Benchmark for Li2CdSn (F-43m)

Lattice constant a. Calculations give 6.766 Å with r2SCAN meta-GGA and 6.703 Å with DFT (PBEsol). Measurements give 6.727 Å (experimental value quoted from Pobitschka and Schuster).